[PBEsol] Zr3S (010) surface in Cmcm, film thickness 5.0 Å: E_vac − EF = 3.98 eV
[HSE06] Au4LaBa (11-20) surface in P6/mmm, film thickness 4.8 Å (remark: doubtful: it includes the strain energy of another functional's geometry): surface energy γ = 0.75 J/m^2
[r2SCAN] GaAg2AuLa4 (10-10) surface in R-3m, film thickness 4.6 Å: E_vac − EF = 2.78 eV
[optB88-vdW] Ru3Cr (001) surface in Pmmn, film thickness 9.2 Å: D(E) averaged from about 0.2 eV below to about 0.2 eV above EF = 1.003 states/eV per atom
[r2SCAN] SnGe2 (110) surface in Imma, d_slab = 4.0 Å, hydrogen termination: surface energy γ relative to the bulk crystal and gas-phase H2 = 0.384 J/m^2
[r2SCAN] ZnCuPdCa (11-20) surface in R3m, film thickness 4.3 Å: average nearest-neighbor distance ⟨dNN⟩ = 2.583 Å, separation of the film's two opposite outermost atomic planes = 2.260 Å, minimum nearest-neighbour distance = 2.468 Å
[PBEsol] MgZn7S8 in P3m1: theoretical largest Eg near the Fermi energy = 2.234 eV, theoretical HOMO-LUMO energy gap ΔEHL = 2.234 eV
[r²SCAN+D3(BJ)-ATM] Cu2GeSe3 in Cmc21: V/N = 21.3 Å^3/atom [measured: Cu2GeSe3 (Cc): volume 21.48 Å³/atom (293 K, diffraction)]